YCu2GaGe (space group P4/nmm) | r²SCAN | E_f -0.56 eV per atom
RbKZrBr6 (space group P-31c, trigonal) | r2SCAN+rVV10 | E_f -1.78 eV per atom
TlAgTe (space group Pnma) | r2SCAN+rVV10 | E_f -0.24 eV per atom [measured: formation enthalpy = -63.59 kJ/mol (298 K, EMF)]
BaYbAsBr (space group R3m, rhombohedral) | r2SCAN+rVV10 | E_f -1.78 eV per atom
Na2CaFeO4 (space group I-4, tetragonal) | r2SCAN+U | E_f -1.97 eV per atom
Hg3CdF8 (space group Pm-3m, cubic) | r²SCAN | E_f -1.83 eV per atom
MgH4C4O6 (space group I222) | r²SCAN | E_f -1.15 eV per atom
Ra3SeO6 (space group R-3, rhombohedral) | r²SCAN | E_f -2.10 eV per atom
SrCa2In2Ge (space group Cmcm, orthorhombic) | r²SCAN | E_f -0.61 eV per atom
Co3Pd4 (space group C2/m, monoclinic) | r²SCAN | E_f 0.04 eV per atom
NH4RbSO4 (space group Pnma, orthorhombic) | r²SCAN | E_f -1.25 eV per atom
Fr2NaTiF6 (space group C2/m, monoclinic) | r2SCAN+U | E_f -3.33 eV per atom
Cu3Te8 (space group R-3, rhombohedral) | r2SCAN+rVV10 | E_f 0.03 eV per atom
Fe4Ni15Si (space group P4/mmm, tetragonal) | r²SCAN | E_f -0.18 eV per atom
SrPdCuSi2 (space group I-4m2, tetragonal) | r²SCAN | E_f -0.56 eV per atom
RbAmSe4 (space group P4/nbm, tetragonal) | r2SCAN+rVV10 | E_f -1.21 eV per atom
UGa2 (space group P6/mmm, hexagonal) | r²SCAN | E_f -0.39 eV per atom [measured: formation enthalpy = -121.2 kJ/mol (298.15 K, liquid gallium solution calorimetry)]
Na4CeY3S8 (space group R-3m, rhombohedral) | r²SCAN | E_f -2.13 eV per atom
Ca8IrGa2 (space group C2/m, monoclinic) | r²SCAN | E_f -0.31 eV per atom
Rb2MgThTe4 (space group P2/m, monoclinic) | r2SCAN+rVV10 | E_f -1.32 eV per atom
Nb3Mo4 (space group R-3, rhombohedral) | r²SCAN | E_f -0.12 eV per atom
MgAuAl2 (space group Cmcm) | r²SCAN | E_f -0.40 eV per atom
LiAgSnCl4 (space group Imma) | r2SCAN+rVV10 | E_f -1.26 eV per atom
NaIr3B2 (space group P6/mmm, hexagonal) | r²SCAN | E_f -0.32 eV per atom
Li2CoOF3 (space group P41) | r2SCAN+U | E_f -2.45 eV per atom
Fe3Pd12Ga (space group P4/mmm, tetragonal) | r²SCAN | E_f -0.23 eV per atom
Ti3Ni (space group Cmcm) | r²SCAN | E_f -0.14 eV per atom
C14H13F2N3O2S (space group P-1) | r2SCAN+rVV10 | E_f -0.23 eV per atom
Ba2Pd3In (space group R-3m, rhombohedral) | r²SCAN | E_f -0.59 eV per atom
LiVTeO6 (space group P-31c) | r²SCAN | E_f -1.76 eV per atom
Y3Ni4B4N3 (space group I4/mmm) | r²SCAN | E_f -1.06 eV per atom
Pd4Cu3 (space group C2/m) | r²SCAN | E_f -0.02 eV per atom